PBE+D3(BJ) run on CdTe finished: volume = 34 Å³/atom [measured: volume = 34.01 Å³/atom (diffraction)]
optB88-vdW run on BiSbBr6 (R3) finished: electron effective mass = 0.68 m_e
PBE+D3(BJ) run on HfSnSe₃Te (#156), Cl(Se) (site 1 of 3), 8.33% Cl finished: density of states within about 0.4 eV of the Fermi level = 0.243 states/eV per atom
PBEsol run on TaW₂Mo₃ (#35), (010) facet, 4.5 Å film finished: density of states within about 0.2 eV of the Fermi level = 1.130 states/eV per atom
PBEsol run on Sc₃In₂N₅ (#166), Si(In), 1 in 6 (remark: doubtful) finished: substitution energy = -0.7 eV
PBE run on ScNi₂Si₂ (#139), neutral Ni(Si), 25-atom cell finished: mean outward shift of the defect site's first shell of neighbours = -0.002 Å, largest shift of a host atom = 0.041 Å
PBE+rVV10L run on In₂PBr (#31), sheet, 2 layers finished: electron affinity = 5.3 eV
PET-OMat-S (machine-learned potential) run on D019 WCo3 (P63/mmc), (0001) surface, 4.1 Å film finished: surface energy = 2.5 J/m2
PBE run on Ge₂SbAuTe₅ (#156), (11-20) facet, 8.6 Å film finished: ionization potential = 4.7 eV
r2SCAN run on phase III KNO₃, Sr(K), 1 in 7 finished: net spin moment of the cell = 0.999 μB, largest spin moment on one atom = 0.120 μB
LDA run on Mg₃Lu, (111) film, about 10 Å thick, with Li for the outermost Lu finished: work function = 3.7 eV
PBE run on hexagonal diamond Sn (P63/mmc), (0001) surface, 3.9 Å film, hydrogen-capped finished: distance between the film's outermost nuclei other than H = 0.836 Å, shortest distance between two atoms other than H = 2.835 Å
PBEsol run on fluorite-type MgF₂ finished: mean electronic relative permittivity = 2.121, long-wavelength refractive index (mean over directions) = 1.456, birefringence (extraordinary less ordinary index) = 0.000 [measured: MgF2 (P42/mnm): size of the birefringence = 0.012 (single crystal, at 589.3 nm); MgF2 (rutile, P42/mnm): electronic permittivity = 1.91; MgF2 (tetragonal, P42/mnm): refractive index = 1.38 (anisotropic)]
PBEsol run on HfSiC₂ (#156), N(C) (next to 4 Si), 25% N finished: lattice constant a = 3.286 Å, lattice constant c = 10.95 Å, mean distance from the doped site to its 4 nearest neighbours = 1.973 Å, change in volume per atom = -1.222 %
PBEsol run on chalcopyrite AgAlSe2 (I-42d) finished: hole mass (harmonic mean over directions) = 0.324 m_e, highest zone-centre vibration of the computed cell = 352.6 cm⁻¹
PBEsol run on Cr₃Mo₃Si₂ (#155) finished: density of states within about 0.4 eV of the Fermi level = 0.659 states/eV per atom
r2SCAN run on rutile WO2 (P42/mnm), (100) surface, 7.5 Å film finished: work function = 6.1 eV [measured: WO2 (P21/c): work function = 4.95 eV]
rev-vdW-DF2 run on Sn3SSe2 (P-3m1), neutral Sn vacancy (next to 6 Se), 24-atom cell, from the pure elements (remark: doubtful: it includes the strain energy of another functional's geometry) finished: formation energy = 1.0 eV
HSE06@PBE run on GeSiO₄ (#20), (110) facet, 15.2 Å film finished: theoretical band gap = 5.8 eV
PBE run on LiAuAsCl (Pmmn), (010) surface, 14.3 Å film finished: theoretical band gap = 0.0 eV
revPBE+D3 run on Ga₂AlPAs₂ (#119), (100) facet, 5.9 Å film finished: ionization potential = 5.0 eV
r2SCAN run on MgZnO2 (Cm), Y substituting for Mg (site 1 of 2), 1 in 9 finished: theoretical widest gap near the Fermi level = 2.573 eV, theoretical gap between filled and empty levels = 0.000 eV [measured: Mg0.5Zn0.5O (alloy): band gap = 4.5 eV (film)]
PBEsol run on Zn₂SeS (#8) finished: energy of mixing from ZnSe and ZnS in the P63mc structure = 10.30 meV/atom
r2SCAN run on CaPtGa (#62), (010) facet, 8.8 Å film finished: work function = 3.6 eV